Within r2SCAN meta-GGA, Cs4HFBr2 (space group P2/m) is found to have an E_f of -1.81 eV per atom.
Within PET-MAD-S 1.6 (machine-learned potential), Ba2SrNa (space group P4mm) is found to have an E_f of 0.01 eV per atom.
CdZn3O4 (space group P3m1) was studied in HSE06 hybrid DFT, where its calculated band gap equals 1.68 eV. Experiment gives CdZn3O4 (alloy, P63mc) a band gap of 2.46 eV (film, near-band-edge luminescence).
MnCr2Se4 (space group P-1) (-1% biaxial strain in the (001) plane) was studied in HSE06 hybrid DFT, where its largest atomic spin magnetic moment equals 4.344 μ_B.